DFT results

We ran WC on neutral carbon on the silicon site (CSi) (next to 4 C) in Sn₂Si₃C₄Ge [Cm, #8] (30-atom supercell) and found that its density of states within about 0.4 eV of the Fermi level is 0.110 states/eV per atom.

When boron incorporated on the silicon sublattice (BSi) in willemite-II silicon nitride (1 of 12 replaced) is calculated with GGA-PBEsol, the lattice constant a is 6.401 Å, the mean distance from the doped site to its 4 nearest neighbours is 1.602 Å and the change in volume per atom is -2.578 %.

As measured, undoped SiC (2H, P63mc) has a band gap of 3.3 eV (298 K, indirect, approximate). When phosphorus incorporated on the silicon sublattice (PSi) in wurtzite silicon carbide (12.5% P substitution) is calculated with GGA-PBE, the theoretical widest gap near the Fermi level is 2.221 eV and the theoretical gap between filled and empty levels is 0.000 eV.

We ran GGA-PBEsol on the Ge₅Si(112̄0) surface [P3m1, #156] (6.0-Å-thick slab passivated with hydrogen) and found that its ionization potential is 4.6 eV.

We ran HSE on the ordered AlAs₀.₅Sb₀.₅(112̄0) surface [P3m1, #156] (t_film = 6.3 Å) and found that its electron affinity is 4.3 eV.

We ran GGA-PBE on a neutral Hf-on-Zr antisite in HfZr4O10 [I4/m] (45-atom cell, from the pure elements) (remark: doubtful) and found that its formation energy is -0.1 eV.

We ran SevenNet-l3i5+D3(BJ) (machine-learned potential) on Y₂ScInF₁₂ [I4̄2m, #121] and found that its volume is 19 Å³/atom.

We ran PBE+D3 on the SnGe₅(112̄0) surface [P3m1, #156] (4.2-Å-thick slab passivated with hydrogen) and found that its ionization potential is 5.0 eV.

We ran GGA-PBEsol on Ga3As2PO12 [C2] and found that its static dielectric constant is 6.

When an atomically thin sheet of Sb₂Te₂S is calculated with DFT-LDA, the energy of mixing from Sb2Te3 and Sb2S3 as such sheets is 21.75 meV/atom.

When LaHg₂ [P6/mmm, #191] (-1% biaxial strain in the (0001) plane) is calculated with GGA-PBEsol, the density of states within about 0.4 eV of the Fermi level is 0.717 states/eV per atom.

We ran PBE+D3(BJ) on Bi₅SbTe₉ [Cm, #8] and found that its volume is 33 Å³/atom.

We ran r²SCAN on the (010) surface of TiVSi4 [Amm2] (3.5 Å film) and found that its surface energy is 2.2 J/m2.

When PtPd₃Si₃Ge [Cc, #9] is calculated with PET-OMat-S (machine-learned potential), the volume is 16 Å³/atom.

When the CsRbSiBrI₅(010) surface [Imm2, #44] (t_film = 4.0 Å) is calculated with HSE06@PBE, the theoretical smallest direct gap is 1.853 eV.

When the (100) surface of HInO2 [Pmn21] (6.7 Å film) is calculated with GGA-PBE, the surface energy is 1.0 J/m2.

When neutral carbon on the chlorine site (CCl) (site 1 of 2) in a sheet of Sc₄COCl₄ (20-atom cell, chemical potentials of the pure elements) is calculated with PW91 (remark: doubtful: it includes the strain energy of another functional's geometry), the formation energy is 5.2 eV.

We ran SevenNet-l3i5 (machine-learned potential) on TaNbW₂O₈ [Cmm2, #35] (remark: doubtful: it relaxed to a cell whose proportions differ from the given one's by over 8%) and found that its volume is 13 Å³/atom.

We ran LAK on the YSeH(112̄0) surface [P6̄m2, #187] (t_film = 5.7 Å) and found that its theoretical band gap is 1.6 eV.

When AlB5N6 [P31m] is calculated with GGA-PBEsol, the highest zone-centre vibration of the computed cell is 1051 cm⁻¹ and the energy of mixing from AlN and BN in the P63mc structure is 133.6 meV/atom.

When the Li₄WO₄(101) surface [I4/m, #87] (t_film = 5.8 Å) is calculated with GGA-PBEsol, the electron affinity is 2.3 eV.

Experimentally, AlAs (F-43m) has an electron affinity of 3.5 eV (approximate value). When the zincblende aluminum arsenide(110) surface [F4̄3m, #216] (t_film = 16.1 Å) is calculated with HSE, the electron affinity is 4.1 eV.

In the lab, ScN (Fm-3m) shows a volume of 10.94 Å³/atom (diffraction). When rock-salt ScN [Fm-3m] is calculated with r²SCAN, the volume is 11 Å³/atom.

When carbon incorporated on the nitrogen sublattice (CN) (next to 1 Ge and 2 Si) in ordered Ge₀.₅Si₂.₅N₄ [I4̄, #82] (6.25% C substitution) is calculated with GGA-PBEsol, the lattice constant a is 6.526 Å, the lattice constant c is 6.571 Å, the mean distance from the doped site to its 3 nearest neighbours is 1.835 Å and the change in volume per atom is 1.154 %.